First-principles data

[HSEsol] VO in P6_3/mmc: theoretical E_gap = 3.1 eV
[HSE06] TlPb6MnFeSi6O21 in R-3: theoretical E_gap = 2.9 eV
[r2SCAN+rVV10] ordered Rb0.75Li0.25F in R-3c: theoretical E_gap = 6.1 eV
[r2SCAN] Fe2IrH6 in P2_1/c (remark: without spin-orbit coupling): theoretical E_gap = 0.0 eV
[DD-r2SCANH with spin-orbit coupling] NaThAgAs2 in P-3m1: theoretical E_gap = 1.5 eV
[HSE06] HfNb4O8 in P6_3/mmc: theoretical E_gap = 1.6 eV
[r2SCAN] Li3Mg4Ti2Nb3Ag6Sn2 in P4/mmm: theoretical E_gap = 0.0 eV
[HSE06] AgZn2InTe4 in I-42m: theoretical E_gap = 1.5 eV
[HSE06] RaNiO3 in P6_3/mmc: theoretical E_gap = 0.8 eV
[G₀W₀@HSE06 with spin-orbit coupling] Heusler Ru2TiSn, start: HSE06: theoretical E_gap = 0.4 eV
[r2SCAN] Dy3ZrNi4B16 in I-4m2 (remark: 4f levels left out): theoretical E_gap = 0.0 eV
[HSE06] ZnMn2TaON3 in Cm: theoretical E_gap = 2.5 eV
[HSE06] ErTaRu2 in Fm-3m (remark: 4f levels left out): theoretical E_gap = 0.0 eV
[r2SCAN+rVV10] BeCl2 in I-42d: theoretical E_gap = 6.8 eV
[HSE06+D3] Ca3CdTe2Br4 in R3m: theoretical E_gap = 2.3 eV
[r2SCAN] Na4Ag3Al10Si4 in Cmmm: theoretical E_gap = 0.0 eV
[HSE06] NdLuF6 in P321 (remark: 4f levels left out): theoretical E_gap = 10.0 eV
[HSE06] Sr2La2MgO4(O2)2 in C2/c: theoretical E_gap = 4.4 eV
[HSE06] kesterite-type Cu2ZnGeTe4: theoretical E_gap = 0.5 eV
[G0W0 with spin-orbit coupling] TlIO3 in R3m: theoretical E_gap = 4.2 eV
[r2SCAN] Zr7S8 in Fm-3m: theoretical E_gap = 0.0 eV
[HSE06] ordered ZnSe0.875S0.125 in F-43m: theoretical E_gap = 2.4 eV
[HSE06] CuBS2 in I-42d: theoretical E_gap = 2.7 eV [expt.: band gap = 3.61 eV (powder, UV-Vis diffuse reflectance)]
[DD-RSH-CAM with spin-orbit coupling] In2Se3 in P6_3mc: theoretical E_gap = 0.9 eV [expt.: In2Se3 (alpha, layered rhombohedral (3R), R3m): band gap = 1.4 eV (photoluminescence)]